zinc-blende HgSe (space group F-43m), -0.5% uniaxial strain along [111]
functional: DFT (PBEsol)
volume: 29.0 Å³/atom
experiment: unstrained HgSe (F-43m): volume 27.98 Å³/atom (diffraction)

TiGe (space group P2_13, No. 198)
functional: r2SCAN-L
volume: 16.4 Å³/atom